[DFT-PBEsol] delafossite PdCrO₂: lattice constant a = 2.858 Å, lattice constant c = 18.229 Å [experimental value: a = 2.923, c = 18.093 Å (delafossite, 300 K, hexagonal setting, synchrotron X-ray powder diffraction)]
[DFT-r2SCAN] FeB-type YNi (space group No. 62): lattice constant a = 7.184 Å, lattice constant b = 4.072 Å, lattice constant c = 5.493 Å [experimental value: a = 7.156, b = 4.124, c = 5.515 Å (diffraction, on the paper's own axes)]
[revTPSS] defect chalcopyrite HgGa₂Se₄: lattice constant a = 5.802 Å, lattice constant c = 10.834 Å [experimental value: a = 5.715, c = 10.78 Å (defect chalcopyrite, 298 K)]
[DFT-PBEsol] Ba2 In1 Sm1 Te5 (space group No. 36): lattice constant a = 4.534 Å, lattice constant b = 20.094 Å, lattice constant c = 13.935 Å [experimental value: a = 4.535, b = 20.151, c = 14.086 Å (153 K, diffraction, on the paper's own axes)]
[revPBE+D3] La1 Ni1 (space group No. 63): lattice constant a = 3.765 Å, lattice constant b = 10.547 Å, lattice constant c = 4.335 Å [experimental value: a = 3.907, b = 10.81, c = 4.396 Å (on the paper's own axes)]
[revPBE+D3] Dy2 S3 (space group No. 62): lattice constant a = 7.180 Å, lattice constant b = 3.834 Å, lattice constant c = 14.947 Å [experimental value: a = 7.282, b = 3.878, c = 15.14 Å (295 K, powder X-ray diffraction, on the paper's own axes)]
[DFT-HSE06] Cs1 O3 V1 (space group No. 57) (remark: it relaxed far from the starting structure): lattice constant a = 5.877 Å, lattice constant b = 13.247 Å, lattice constant c = 5.688 Å [experimental value: a = 5.393, b = 12.249, c = 5.786 Å (diffraction, on the paper's own axes)]
[B3LYP] MgCu₂ Laves phase: lattice constant a = 7.133 Å [experimental value: a = 7.027 Å (C15 Cu2Mg type)]
[r2SCAN0] Cs2 Hg3 S4 (space group No. 72): lattice constant a = 6.316 Å, lattice constant b = 11.691 Å, lattice constant c = 14.536 Å [experimental value: a = 6.278, b = 11.601, c = 14.431 Å (293 K, diffraction, on the paper's own axes)]
[DFT-r2SCAN] In3 Yb1 (space group No. 221): lattice constant a = 4.604 Å [experimental value: a = 4.616 Å (ordered Cu3Au type)]
[optB88-vdW] kesterite-type Cu₂ZnSnS₄: lattice constant a = 5.468 Å, lattice constant c = 10.926 Å [experimental value: a = 5.42, c = 10.892 Å (tetragonal)]
[vdW-DF3-opt2] Li1 N3 (space group No. 12): lattice constant a = 5.502 Å, lattice constant b = 3.274 Å, lattice constant c = 4.834 Å, cell angle β = 104.31 degrees [experimental value: a = 5.627, b = 3.319, c = 4.979 Å (on the paper's own axes)]
[r2SCAN+D3] PbCuAsS3 (space group Pmn21): lattice constant a = 7.590 Å, lattice constant b = 8.051 Å, lattice constant c = 8.770 Å [experimental value: a = 7.636, b = 8.081, c = 8.747 Å (diffraction, on the paper's own axes)]
[r2SCAN0] B1 Li2 Pd3 (space group No. 212): lattice constant a = 6.745 Å [experimental value: a = 6.753 Å]
[DFT-PBEsol] Ti₂GaN MAX phase: lattice constant a = 2.979 Å, lattice constant c = 13.183 Å [experimental value: a = 3.004 Å (hexagonal)]
[RPBE] La1 Rh1 (space group No. 63): lattice constant a = 4.031 Å, lattice constant b = 11.552 Å, lattice constant c = 4.235 Å
[DFT-r2SCAN] Bi1 P1 S4 (space group No. 73): lattice constant a = 11.213 Å, lattice constant b = 10.667 Å, lattice constant c = 19.831 Å [experimental value: a = 10.601, b = 11.112, c = 19.661 Å (diffraction, on the paper's own axes)]
[DFT-PBE] RhGa3 (space group P42/mnm): lattice constant a = 6.552 Å, lattice constant c = 6.680 Å [experimental value: a = 6.481, c = 6.527 Å (powder XRD)]
[r2SCAN0] Ce1 P12 Ru4 (space group No. 204): lattice constant a = 8.010 Å [experimental value: a = 8.038 Å (X-ray diffraction)]
[DFT-PBE] B20 MnSi (space group No. 198): lattice constant a = 4.519 Å [experimental value: a = 4.56 Å]
[DFT (LDA)] Te1 Yb1 (space group No. 225): lattice constant a = 6.073 Å [experimental value: a = 6.361 Å (NaCl type, 298 K)]
[optB86b-vdW] O21 Pb4 Se6 V2 (space group No. 43): lattice constant a = 12.317 Å, lattice constant b = 24.775 Å, lattice constant c = 12.979 Å [experimental value: a = 12.215, b = 25.029, c = 13.015 Å (296 K, diffraction, on the paper's own axes)]
[RPBE] matlockite-type SrClF (space group No. 129): lattice constant a = 4.249 Å, lattice constant c = 7.220 Å [experimental value: a = 4.126, c = 6.958 Å]
[PBE+D3] B2 RuAl (space group Pm-3m): lattice constant a = 2.973 Å [experimental value: a = 2.992 Å (quoted from Fleischer et al.)]
[revPBE] pyrochlore Nd₂Zr₂O₇: lattice constant a = 10.824 Å [experimental value: a = 10.678 Å (pyrochlore)]
[vdW-DF3-opt2] Bi7O5F11 (space group C2): lattice constant a = 13.509 Å, lattice constant b = 5.548 Å, lattice constant c = 9.212 Å, cell angle β = 95.83 degrees [experimental value: a = 13.524, b = 5.529, c = 9.189 Å (293 K, powder X-ray diffraction, on the paper's own axes)]
[revPBE+D3] filled skutterudite LaFe₄Sb₁₂: lattice constant a = 9.012 Å [experimental value: a = 9.14 Å (powder, X-ray diffraction)]
[SCAN] fcc Pb: lattice constant a = 4.969 Å [experimental value: a = 4.95 Å (cF4, 298 K)]
[MS2] half-Heusler HfPdSn (space group No. 216): lattice constant a = 6.281 Å [experimental value: a = 6.299 Å (diffraction)]
[optB86b-vdW] B3 Cr5 (space group No. 140): lattice constant a = 5.414 Å, lattice constant c = 9.908 Å [experimental value: a = 5.473 Å (tetragonal)]
[PBE+D3] Gd1 H2 N1 O5 (space group No. 4): lattice constant a = 6.353 Å, lattice constant b = 3.739 Å, lattice constant c = 7.730 Å, cell angle β = 96.42 degrees
[PBE+D3] Cl1 In1 S4 Sb2 (space group No. 12): lattice constant a = 19.703 Å, lattice constant b = 3.857 Å, lattice constant c = 11.359 Å, cell angle β = 118.13 degrees [experimental value: a = 19.877, b = 3.852, c = 11.484 Å (293 K, X-ray diffraction, on the paper's own axes)]